{"compound": "Xe", "space_group": "#166", "system": "under 4 GPa", "method": "HSE06+D3", "computed band gap [eV]": 7.69, "observed": "Xe (Fm-3m) at ambient pressure: band gap = 9.29 eV"}
{"compound": "La2FeAlO6", "space_group": "#123", "method": "PBEsol", "density of states within about 0.2 eV of the Fermi level [states/eV per atom]": 0.322, "spin polarisation near the Fermi level [%]": -79.01, "largest spin moment on one atom [μB]": 1.087}
{"compound": "MnCo2Tl3", "space_group": "P4/mmm", "method": "HSE06", "computed band gap [eV]": 0.00}
{"compound": "Sc2Pd3ZnSi4", "space_group": "#115", "method": "r2SCAN", "lowest optical phonon at the zone centre (negative if imaginary) [cm⁻¹]": 79.89}
{"compound": "TiSiGe", "space_group": "#43", "method": "LAK", "computed band gap [eV]": 0.00}
{"compound": "WMoO6", "space_group": "P4/mmm", "method": "LDA", "density of states within about 0.2 eV of the Fermi level [states/eV per atom]": 0.200}
{"compound": "Bi3S4", "space_group": "#166", "system": "-0.8% biaxial strain parallel to (0001)", "method": "HSE06+D3(BJ)", "volume [Å³ per atom]": 24.7}
{"compound": "SnGe7", "space_group": "P-4m2", "method": "r2SCAN", "elastic constant C44 [GPa]": 57.17, "Poisson's ratio (Hill average)": 0.211, "Vickers hardness (empirical estimate) [GPa]": 7.081, "longitudinal speed of sound in a polycrystal [km/s]": 4.888, "transverse speed of sound in a polycrystal [km/s]": 2.957, "elastic Debye temperature [K]": 336.1}